{"formula": "Y₂FeO₄", "sg": "I4/mmm, tetragonal", "case": "at 4 GPa", "xc": "PBEsol", "volume per atom [A^3/atom]": 11}
{"formula": "Ba2Al7Sn", "sg": "P-4m2", "xc": "r2SCAN", "volume per atom [A^3/atom]": 25}
{"formula": "Li₃AsS₃Te", "sg": "R3m, rhombohedral", "xc": "MACE-MPA-0 (machine-learned potential)", "volume per atom [A^3/atom]": 30}
{"formula": "VTa₃C₃Si", "sg": "R3m, rhombohedral", "xc": "MACE-MPA-0 (machine-learned potential)", "volume per atom [A^3/atom]": 12}
{"formula": "Ba2SrTa2O8", "sg": "R-3m", "xc": "r2SCAN", "volume per atom [A^3/atom]": 17}
{"formula": "YLu₅Ru₄Ni₂", "sg": "I4/mmm, tetragonal", "case": "at 3 GPa", "xc": "PBEsol", "volume per atom [A^3/atom]": 17}
{"formula": "NbW4Mo5", "sg": "P4/mmm", "xc": "PET-OMat-S (machine-learned potential)", "volume per atom [A^3/atom]": 16}
{"formula": "Cu₄Pd₃Sn₃", "sg": "P3m1, trigonal", "xc": "r2SCAN", "volume per atom [A^3/atom]": 18}
{"formula": "Ag₄Bi", "sg": "C2/m, monoclinic", "xc": "MS-PBEl", "volume per atom [A^3/atom]": 20}
{"formula": "C₈H₅ClN₄", "sg": "P1̄, triclinic", "case": "under biaxial strain of -0.5% in the (001) plane", "xc": "r2SCAN+D3(BJ)", "volume per atom [A^3/atom]": 11, "observed": "unstrained C8H5ClN4 (P-1): volume = 11.48 Å³/atom (187 K, diffraction)"}
{"formula": "AgW₃", "sg": "Fm3̄m, cubic", "xc": "PET-OMat-S (machine-learned potential)", "volume per atom [A^3/atom]": 16}
{"formula": "TiTa2NiSi4", "sg": "Pmm2", "xc": "HSE06", "volume per atom [A^3/atom]": 14}